DFT (LDA) gives a 2D sheet of Sb₂S₃ a mean 2D Young's modulus of 75.94 N/m.
DFT-PBEsol predicts that ScInN₂ (C2/m) (+4.5% biaxial strain in (001), no Poisson relaxation) has a calculated min. direct gap of 0.735 eV.
PET-OMat-S (machine-learned potential) gives SnSi₇ (Pm) an atomic volume of 22.1 Å³ per atom.
DFT-r2SCAN gives Ge₆SiC₅ (Cm) an a-axis lattice constant of 11.82 Å, a b lattice parameter of 3.102 Å, a c lattice constant of 9.601 Å, a density of 5.436 g/cc, a nearest-neighbor distance averaged over all atoms of 1.906 Å and a β (conventional cell) of 114.6 degrees.
DFT-PBE predicts that TiSiC₂ (P6₃mc) has an electron effective mass m* of 0.70 mₑ.
DFT-PBEsol gives Cu3TaAs2I2 (Cc) a formation energy of -0.08 eV/atom.
DFT-PBEsol predicts that Sr₂TiNbO₆ (P4/mmm) has a density of states within about 0.2 eV of the Fermi energy of 0.195 states/eV per atom.
PET-OMat-S (machine-learned potential) gives RuRh4Al5 (P4/m) (remark: without LO-TO splitting) an ω_max(Γ) of 372 cm⁻¹.
DFT-PBE predicts that PbSiGe₂ (P4̄m2) (P4̄m2-type ordering) has a density of states within about 0.4 eV of the Fermi energy of 0.141 states/eV per atom.
DFT-r2SCAN gives HfWO₄ (Cmmm) (-1.5% biaxial strain in (001), no Poisson relaxation) a nearest-neighbor distance averaged over all atoms of 2.006 Å, a shortest W–neighbor distance in the first coordination shell of 1.971 Å and a longest W bond length in the first coordination shell of 2.039 Å.
DFT-r2SCAN predicts that Ba3Ti2ZrO9 (Cmmm) has a calculated min. direct gap of 2.600 eV.
DFT-PBEsol predicts that beta-KBiS₂ (ordering with P2/m symmetry, 50% of pairs unlike) has a calculated E_gap of 1.40 eV. Measurements on KBiS2 (R-3m) find a band gap of 1.55 eV (powder, diffuse reflectance).
PET-OMat-S (machine-learned potential) predicts that beta-PtTi (remark: doubtful: the cell is unstable against strain in DFT) has an elastic constant C11 of 159.1 GPa, an elastic constant C12 of 188.4 GPa and an elastic constant C44 of 43.87 GPa.
revPBE predicts that AlB2-type TiB₂ (P6/mmm) ((112̄0) in-plane biaxial strain of -3%) has a density of states within about 0.2 eV of the Fermi energy of 0.112 states/eV per atom.
DFT-PBE predicts that Sb₂CS (R3m) (remark: without LO-TO splitting) has an ω_max(Γ) of 472 cm⁻¹.
PBE+U gives Sr₄FeMoO₈ (Cmmm) a formation energy of -2.73 eV/atom.
DFT-r2SCAN gives ScHf₅ (P6̄2m) (at a pressure of 3 GPa) a density of states within about 0.2 eV of the Fermi energy of 0.591 states/eV per atom.
r2SCAN+rVV10 predicts that CdO (P4/nmm) (remark: without LO-TO splitting) has an ω_max(Γ) of 463 cm⁻¹. In the lab, CdO (rocksalt, Fm-3m) shows a highest zone-centre phonon of 262 cm⁻¹ (infrared measurements).
revPBE predicts that Ni₂AlFe (P4/mmm) ([001] axis strained uniaxially by +3%) has a density of states within about 0.2 eV of the Fermi energy of 0.732 states/eV per atom, an avg. Fermi velocity vF of 3.316 10⁵ m/s, a spin polarization near EF of -50.42 % and a largest local spin magnetic moment μ_spin of 2.795 μ_B.
DFT-r2SCAN predicts that W₂TiSi₃ (Cm) has a mean bond length between the Ti site and its 10 nearest neighbours of 2.736 Å.
DFT-PBE gives MnZn₃ (P4/mmm) (+2.25% biaxial strain in (100), no Poisson relaxation) a nearest-neighbor distance averaged over all atoms of 2.696 Å, a shortest Zn–neighbor distance in the first coordination shell of 2.696 Å and a longest Zn bond length in the first coordination shell of 2.773 Å.
SevenNet-l3i5 (machine-learned potential) predicts that LiBS₂ (P3m1) ([0001] axis strained uniaxially by -1%) has an atomic volume of 14.9 Å³ per atom.
HSE06@PBE predicts that BaCdSe₂ (R3̄m) (at a pressure of 6 GPa) has a calculated E_gap of 2.27 eV.
PET-OMat-S (machine-learned potential) predicts that HfWV₂Si₄ (Pm) has a polycrystalline shear modulus in the Voigt-Reuss-Hill approximation of 91.66 GPa, an isotropic Young's modulus in the Voigt–Reuss–Hill (VRH) scheme of 234.5 GPa, a Poisson's ratio (Hill) of 0.279, a polycrystalline longitudinal sound velocity of 6.034 km/s, a transverse elastic wave velocity in the polycrystal of 3.339 km/s and a θD^el of 453.6 K.